Computed values

[PBE+U] Mn4In3Al2O14 [P321]: max. atomic spin moment m_s = 3.870 Bohr magnetons
[HSE06] PVO4 [Cmmm] (remark: not the ground state; doubtful: the k-mesh, or the interpolation on it, may be too coarse): max. atomic spin moment m_s = 0.960 Bohr magnetons [expt.: PVO4 (Cmcm): ordered moment 0.8 μB (for V, at 2 K, by neutron diffraction, on a powder)]
[PBE+U] Bi4CrCo3O12 [R3]: max. atomic spin moment m_s = 2.840 Bohr magnetons
[PBEsol] Rb2MnTe2 [Ibam], at a pressure of 8 GPa: max. atomic spin moment m_s = 3.948 Bohr magnetons
[PBE+U] NaLaMn2F8 [I422]: max. atomic spin moment m_s = 4.680 Bohr magnetons
[PBE+D3(BJ)] MoVS3Te [P3m1], under biaxial strain of +1.2% in the (0001) plane: max. atomic spin moment m_s = 0.604 Bohr magnetons, E(ε) − E(0) = 3.406 meV per atom, direction-averaged in-plane stress σ_ip (positive for tension) = 2.589 GPa
[revPBE] MnIn2TiO6 [P-6m2], -3% uniaxial strain along [11-20]: max. atomic spin moment m_s = 3.399 Bohr magnetons
[r²SCAN] MnCo2B2O6 [Pnnm]: max. atomic spin moment m_s = 4.530 Bohr magnetons
[PBE+U] Li2MnF6 [P4_2/mnm]: max. atomic spin moment m_s = 2.555 Bohr magnetons
[PBE+U] Mg8Gd3CuZn6 [P-62m]: max. atomic spin moment m_s = 7.010 Bohr magnetons
[PBE] NdGeSi [Imma], under biaxial strain of -1.5% in the (001) plane: max. atomic spin moment m_s = 3.079 Bohr magnetons, direction-averaged in-plane stress σ_ip (positive for tension) = -0.545 GPa
[PW91] CaNi4O8 [R-3m]: max. atomic spin moment m_s = 1.213 Bohr magnetons
[LDA] VWN2Se2 [P4/mmm], under biaxial strain of +3% in the (001) plane: max. atomic spin moment m_s = 0.620 Bohr magnetons
[PBEsol] ScRuNi2O6 [R3] (remark: not the ground state): max. atomic spin moment m_s = 1.435 Bohr magnetons, density of states N(E) averaged over approximately E_F ± 0.2 eV = 0.396 states/eV per atom, spin polarization near the Fermi level = -35.37 %
[PBE+U] BiCo7O12 [Im-3]: max. atomic spin moment m_s = 1.950 Bohr magnetons
[TPSS] PbFe2HfO6 [R3]: max. atomic spin moment m_s = 3.771 Bohr magnetons
[PBE] Fe3GaO6 [R3], under biaxial strain of +1% in the (0001) plane: max. atomic spin moment m_s = 3.799 Bohr magnetons, E(ε) − E(0) = 1.977 meV per atom, direction-averaged in-plane stress σ_ip (positive for tension) = 3.355 GPa
[PBE+U] SrMn2Sb2O7 [R32]: max. atomic spin moment m_s = 4.050 Bohr magnetons
[PBE+U] CdCo2O4 spinel: max. atomic spin moment m_s = 0.000 Bohr magnetons
[PBEsol] SmAsO4 [I41/a]: max. atomic spin moment m_s = 4.963 Bohr magnetons
[PBE+U] SrY2FeO5 [P4/mbm]: max. atomic spin moment m_s = 3.680 Bohr magnetons
[B3LYP] Sc2BiFeO6 [Cm]: max. atomic spin moment m_s = 4.035 Bohr magnetons
[HSEsol] MgCdCu2O4 [Pm], Pm chemical order, 62% hetero-pairs: max. atomic spin moment m_s = 0.800 Bohr magnetons
[LDA+U] MnGeS2 [C2/m], -0.5% biaxial strain in the (001) plane: max. atomic spin moment m_s = 4.379 Bohr magnetons